* trigonal AlHgCsCl6 [P312, trigonal]: TASK (remark: doubtful) reciprocal of the direction-averaged inverse hole effective mass 6.092 m_0
* Co2PdNi9 [P4/mmm]: EAM (force field) (remark: without LO-TO splitting) highest Γ-point phonon frequency 309 cm-1
* tetragonal Cu2Ni9Fe [P4/mmm, tetragonal]: PET-OMat-S (machine-learned potential) volume 11.0 Å^3/atom
* tetragonal RhGdP [I4_1md, tetragonal]: PBEsol formation enthalpy -1.30 eV atom⁻¹
* rhombohedral Ca4As2HBr [R-3m, rhombohedral], R-3m atomic arrangement with 40% mixed pairs: PBEsol volume 24.5 Å^3/atom
* tetragonal AlIrNbLi [P4_222, tetragonal]: LDA (remark: doubtful: it includes the strain energy of another functional's geometry) E − E(F-43m ordering) 369.5 meV per atom
* monoclinic ordered Mg0.5Zn0.5O [Cm, monoclinic]: HSE06 theoretical electronic band gap 3.39 eV; vs lab value: Mg0.5Zn0.5O (alloy, P63mc): band gap 4.5 eV (film)
* Ba2TlSbO6 [Fm-3m], -1.5% biaxial strain in the (001) plane: PBEsol energy difference ΔE with respect to the unstrained lattice 5.695 meV per atom, avg. in-plane stress (+ = tension) -4.001 GPa
* rhombohedral AlV2C [R3m, rhombohedral]: PET-OMat-S (machine-learned potential) bulk modulus 168 GPa; vs lab value: AlV2C (MAX phase, P63/mmc): bulk modulus 201 GPa
* tetragonal WPbO4 [I4_1/amd, tetragonal]: SevenNet-0 (machine-learned potential) volume 18.2 Å^3/atom; vs lab value: WPbO4 (I41/a): volume 14.81 Å³/atom (290 K, diffraction)
* CoMn [P4/mmm], on the lattice of IrMn: HSE06 (remark: doubtful) bulk modulus 77 GPa
* trigonal Hf2CN4 [P-3m1, trigonal], (0001) in-plane biaxial strain of +1%: LDA theoretical smallest valence-to-conduction band gap at the same k-point 2.550 eV
* 2H-TaS2, (0001) in-plane biaxial strain of -0.5%: r2SCAN+D3(BJ) ε⊥ (normal to the (0001) plane) 0.132 %
* 3R-InCuO2, -0.5% [1-100] uniaxial strain: LDA (remark: without LO-TO splitting) highest Γ-point phonon frequency 675 cm-1; vs lab value: unstrained InCuO2 (3-layer polytype, R-3m): highest zone-centre phonon 678 cm⁻¹ (powder, Raman)
* C2H8ClNOGe [P-1]: DD-RSH-CAM theoretical electronic band gap 7.96 eV
* triclinic Nb2W [P-1, triclinic]: LDA average DOS within approximately ±0.2 eV of the Fermi level 0.961 states/eV per atom
* trigonal ZrSrTeO6 [P312, trigonal]: PBEsol stiffness matrix element C33 91.22 GPa, stiffness matrix element C44 37.96 GPa, polycrystalline Poisson's ratio ν (Hill average) 0.302, vL (polycrystal) 5.431 km/s, vt (polycrystal) 2.892 km/s, θD from elastic constants 391.8 K
* triclinic C18H16Cl2N4O2Se2 [P-1, triclinic]: rVV10 volume 10.9 Å^3/atom
* rhombohedral Cu4Fe3 [R3, rhombohedral], +4.5% equibiaxial strain in (10-10), other strain components zero: PBEsol average DOS within approximately ±0.2 eV of the Fermi level 0.919 states/eV per atom, spin polarisation of the electronic states near the Fermi level -60.51 %, largest atomic spin magnetic moment 2.557 Bohr magnetons, avg. in-plane stress (+ = tension) 13.85 GPa
* Ag3Al4 [R-3m]: r2SCAN theoretical electronic band gap 0.00 eV
* SiGe11 [C222]: SevenNet-0 (machine-learned potential) lowest Γ-point phonon frequency excluding acoustic modes (imaginary reported as negative) 57.27 cm-1
* orthorhombic GeH3Cl [Cmc2_1, orthorhombic]: LDA (remark: doubtful: it includes the strain energy of another functional's geometry) formation enthalpy -0.25 eV atom⁻¹
* monoclinic Mo2As3 [C2/m, monoclinic], (001) in-plane biaxial strain of -1.6%: r2SCAN a-axis lattice constant 13.19 Å, b-axis lattice constant 3.221 Å, c-axis lattice parameter 9.646 Å, crystallographic density Dx 8.132 g/cm³, nearest-neighbor distance averaged over all atoms 2.497 Å, smallest first-neighbour distance of molybdenum 2.488 Å; vs lab value: Mo2As3 (C2/m): b = 3.235, c = 9.643 Å (quoted from ICSD 43184, on the paper's own axes)
* tetragonal NiTiSi2 [P4/mmm, tetragonal]: r2SCAN average DOS within approximately ±0.2 eV of the Fermi level 0.463 states/eV per atom, mean carrier speed at the Fermi energy 4.348 10⁵ m/s
* monoclinic Sn7Fe7F34 [C2/m, monoclinic], constrained to the Fe7Pb7F34 lattice: LDA net spin moment 0.71 μB per atom
* NiAs-type MgS [P6_3/mmc, hexagonal]: r2SCAN formation enthalpy -1.65 eV atom⁻¹; vs lab value: MgS (Fm-3m): formation enthalpy -345 kJ/mol (298 K, thermochemical tables)
* Ga4Al2N3AsP2 [R3], +1.6% biaxial strain in the (0001) plane: HSE06 average DOS within approximately ±0.4 eV of the Fermi level 0.044 states/eV per atom
* Ti5Ge2Si3 [P2/m], at 4.5 GPa: r2SCAN a-axis lattice constant 6.689 Å, b-axis lattice constant 2.752 Å, c-axis lattice parameter 8.094 Å, crystallographic density Dx 5.397 g/cm³, nearest-neighbor distance averaged over all atoms 2.684 Å, smallest first-neighbour distance of germanium 2.708 Å
* As4Te5 [P21/m], at 1 GPa: TASK theoretical electronic band gap 1.16 eV
* tetragonal La2CoO4 [I4/mmm]: HSE06 (remark: doubtful: the run may have ended in a false, metastable or unconverged electronic or spin state) net spin moment 0.14 μB per atom
* orthorhombic Cu3Pt6WMo2 [Cmmm, orthorhombic], (001) in-plane biaxial strain of -2%: r2SCAN a-axis lattice constant 3.837 Å, b-axis lattice constant 11.49 Å, c-axis lattice parameter 7.654 Å, crystallographic density Dx 17.10 g/cm³, nearest-neighbor distance averaged over all atoms 2.680 Å, smallest first-neighbour distance of tungsten 2.716 Å
* gamma-MgH2 [Pbcn], +0.8% uniaxial strain along [010]: HSE06+BSE RI at 589 nm (incl. excitons) 2.195; vs lab value: unstrained MgH2 (P42/mnm): refractive index 1.96 (at 589 nm, greatest principal value)